## zinc-blende AlAs [#216]
HSE06@PBE results
calculated smallest direct gap: 2.773 eV
measured: smallest direct gap = 2.95 eV (cubic)

## tetragonal CrLiKO4 [#82]
r²SCAN results
volume: 17.5 Å³/atom
measured: CrLiKO4 (Pna21): volume = 15.01 Å³/atom (diffraction)